Calculated properties

compound	symmetry	system	theory	remark	result	measured
L21 SnCuRh2	-	(001)-plane biaxial strain: +1.2%	GGA-PBEsol	-	cell volume per atom 14.7 Å³ per atom	unstrained SnCuRh2 (Fm-3m): volume = 14.51 Å³/atom (diffraction)
orthorhombic Ni2KF5	Imma, no. 74	-	r²SCAN	-	maximum site-projected spin moment 1.780 μB	-
monoclinic BiAlPd2Mn4	Cm, no. 8	-	GGA-PBEsol	not the ground state	total magnetic moment per atom 1.71 μ_B/atom	-
trigonal Cd6S5Se	P3m1, no. 156	-	GGA-PBEsol	-	elastic constant C13 43.58 GPa; elastic constant C33 92.68 GPa; elastic constant C44 14.53 GPa; Poisson's ratio (Voigt–Reuss–Hill average) 0.370; aggregate compressional wave velocity VP 4.044 km s⁻¹; transverse acoustic velocity vT in polycrystalline form 1.835 km s⁻¹	-
tetragonal ordered Hf0.75Ti0.25O2	P-4m2, no. 115	pressure: 16 GPa	GW (G0W0@PBE)	-	calculated band-gap energy 4.05 eV	-
orthorhombic Zr3Pb2BaO9	Amm2, no. 38	+1% uniaxial strain parallel to [100]	HSE06@PBE	-	calculated band-gap energy 4.46 eV	-
ZrTaVSi6	P2	+1.5% uniaxial strain along [010]	GGA-PBE	-	calculated band-gap energy 0.00 eV	-
GeSc2Se2Te2	I-4m2	-	AM05	-	cell volume per atom 25.7 Å³ per atom	-
monoclinic PtSnS2Se2	Pm, no. 6	-	PBE+D3(BJ)	-	wavenumber of the lowest-lying optical phonon at the Brillouin zone centre (negative if imaginary) 91.35 cm-1	-
rhombohedral Mn2SrSb2O7	R32, no. 155	-	r²SCAN	-	maximum site-projected spin moment 3.780 μB	-
tetragonal AlYLa2O6	P4/mmm, no. 123	-	GGA-PBE	doubtful: it includes the strain energy of another functional's geometry	heat of formation -3.05 eV per atom	-
monoclinic IrPt5Ge2Si	Pm, no. 6	-	GGA-PBE	-	near-Fermi-level density of states (DOS, window half-width ≈ 0.2 eV) 0.436 states/eV per atom	-
HfMoO5	Pm	+3% uniaxial strain along [100]	GLLB-SC	-	calculated Eg (direct) 2.525 eV	-
monoclinic FeRuTe2Se2	P2/m, no. 10	+1.5% biaxial (100) strain at constant perpendicular cell length	HSE	doubtful	calculated band-gap energy 0.64 eV	-
Y2MnFeO6	P21/c	-	PBE+U	-	calculated E_CBM − E_VBM over the mesh k-points only (may exceed the true Eg, taken as 0 if below 0.1 eV) 0.83 eV	-
monoclinic Ge4SSeTe2	Pm, no. 6	-	rev-vdW-DF2	-	heat of formation -0.17 eV per atom	-